| Compound | Space group | System | Functional | Remark | Result | experiment |
|---|---|---|---|---|---|---|
| Fe2P2O7Cl2 | P-3, No. 147 | - | r2SCAN | - | formation energy from the elements -1.90 eV per atom | - |
| SnTi3 | Pm-3n, No. 223 | - | r2SCAN | - | formation energy from the elements -0.34 eV per atom | - |
| Zn2CO3S | P2, No. 3 | - | r2SCAN+rVV10 | - | mean atomic volume 12.3 Å3/atom | - |
| KMnO2 | Cmcm | - | r2SCAN+U | - | net magnetization 0.00 μ_B/atom | - |
| MgTe | P63/mmc | - | evGW0 | - | theoretical energy band gap 2.29 eV | MgTe (zincblende, F-43m): band gap 3.4 eV (direct, low temperature) |
| bismuth zinc titanate | Cm, No. 8 | - | r2SCAN+D4 | - | bulk modulus 33 GPa | - |
| Ta2HfC2 | R-3m, No. 166 | - | r2SCAN | - | D_calc 14.13 g/cm^3; formation energy with respect to competing phases -4 meV atom⁻¹; cohesive energy 8.36 eV per atom; electronic DOS g(EF) 0.18 per eV per atom | - |
| niobium(III) oxide | R-3, No. 148 | element: Li | r2SCAN | - | average binding energy of interstitial Li 1.02 eV; average lithium insertion voltage 1.02 V; volumetric strain ΔV/V0 due to filling with Li -1.8 %; number of Li atoms inserted per formula unit 1.5; E_hull of the Li-filled phase (that phase excluded from the hull) 181 meV atom⁻¹ | - |
| Cu3VP2 | Cm, No. 8 | - | r2SCAN+rVV10 | - | D_calc 6.73 g/cm^3; formation energy with respect to competing phases 80 meV atom⁻¹; cohesive energy 4.36 eV per atom; electronic DOS g(EF) 0.23 per eV per atom | - |
| La2Ni | C2/m | - | PBEsol+DMFT at 600 K with a fixed double counting, paramagnetic | - | PM-state E_gap (DMFT) 0.0 eV; DMFT quasiparticle mass enhancement m*/mb 1.10; coefficient of the T-linear electronic heat capacity per formula unit in DMFT 8.9 mJ/(mol K²); largest equal-time local moment ⟨m_z²⟩^(1/2) from dynamical mean-field theory (DMFT) 1.02 Bohr magnetons; largest long-lived local moment along one axis in paramagnetic DMFT 0.00 Bohr magnetons | - |
| antimony(III) telluride | R-3m, No. 166 | - | PBEsol | - | shear modulus G 24 GPa; elastic modulus 60 GPa | shear modulus 18 GPa (polycrystal, 300 K, resonant ultrasound), Young's modulus 45 GPa (polycrystal, 300 K, resonant ultrasound) |
| HfNiBeS4 | Pnma, No. 62 | spin-unpolarized | r2SCAN+rVV10 | - | D_calc 5.05 g/cm^3; cohesive energy 5.06 eV per atom | - |
| Au3YP2 | Cmcm, No. 63 | - | r2SCAN+rVV10 | - | mean atomic volume 20.7 Å3/atom | - |
| CsFe3Ti3F22 | P1 | - | r2SCAN+U | - | formation energy from the elements -3.13 eV per atom | - |
| VMn2S4 | Imma, No. 74 | - | r2SCAN | - | D_calc 3.65 g/cm^3; formation energy with respect to competing phases 26 meV atom⁻¹; cohesive energy 4.34 eV per atom; electronic DOS g(EF) 0.37 per eV per atom | - |
| monocalcium aluminate | P21/c, No. 14 | - | r2SCAN | - | net magnetization 0.00 μ_B/atom | - |
| WPt2O5 | I41/a, No. 88 | - | r2SCAN | - | net magnetization 0.00 μ_B/atom | - |
| Ruddlesden-Popper Cr2Sr3O7 | - | - | r2SCAN | - | theoretical energy band gap 0.00 eV | - |
| La2Sr3As4 | Cmcm, No. 63 | - | r2SCAN | - | D_calc 4.79 g/cm^3; formation energy with respect to competing phases 140 meV atom⁻¹; cohesive energy 4.18 eV per atom; electronic DOS g(EF) 0.07 per eV per atom | - |
| Mg2MnVO4 | Pmma | - | r2SCAN+U | - | formation energy with respect to competing phases 46 meV atom⁻¹ | - |
| ferroselite (iron diselenide) | - | - | PBEsol | - | mean atomic volume 15.9 Å3/atom | volume 16.61 Å³/atom (diffraction) |
| MoZn3O5 | P63/mmc, No. 194 | - | r2SCAN | - | net magnetization 0.00 μ_B/atom | - |
| CaSiO3 | I4/mcm | (112) surface | r2SCAN | perhaps lowered by a distortion | surface formation energy 1.07 J/m^2 | - |
| ZnSr2SiS5 | P21, No. 4 | - | r2SCAN | - | theoretical energy band gap 3.22 eV | - |
| LiFeSe2 | P1 | - | HSE06 | - | theoretical smallest valence-to-conduction band separation at the same k-point 1.90 eV | - |
| TiFeBa3N4 | Cmce, No. 64 | - | r2SCAN | - | D_calc 5.32 g/cm^3; formation energy with respect to competing phases -15 meV atom⁻¹; cohesive energy 4.92 eV per atom | - |
| strontium thiogallate | Cccm, No. 66 | - | r2SCAN | - | net magnetization 0.00 μ_B/atom | - |
| AgVNO5 | C2/m | - | r2SCAN+U+rVV10 | - | D_calc 4.28 g/cm^3; formation energy with respect to competing phases 46 meV atom⁻¹ | - |
| ScTh2Ca | P4/mmm, No. 123 | - | r2SCAN | - | D_calc 7.11 g/cm^3; formation energy with respect to competing phases 139 meV atom⁻¹; cohesive energy 4.36 eV per atom | - |
| InFeCdO4 | Imma, No. 74 | - | r2SCAN+U | - | D_calc 6.39 g/cm^3; formation energy with respect to competing phases 25 meV atom⁻¹ | - |
| PtMn2SrTe6 | P-3m1, No. 164 | - | r2SCAN | - | highest magnetic moment on any atom 4.18 Bohr magnetons; net magnetization 0.00 T; modulus of the electron spin polarization P(EF) 0.00 %; lowest energy among non-FM spin configurations, referenced to FM -10 meV per magnetic atom | - |
| As2TeS2 | Cc, No. 9 | - | optB86b-vdW | - | net magnetization 0.00 μ_B/atom | - |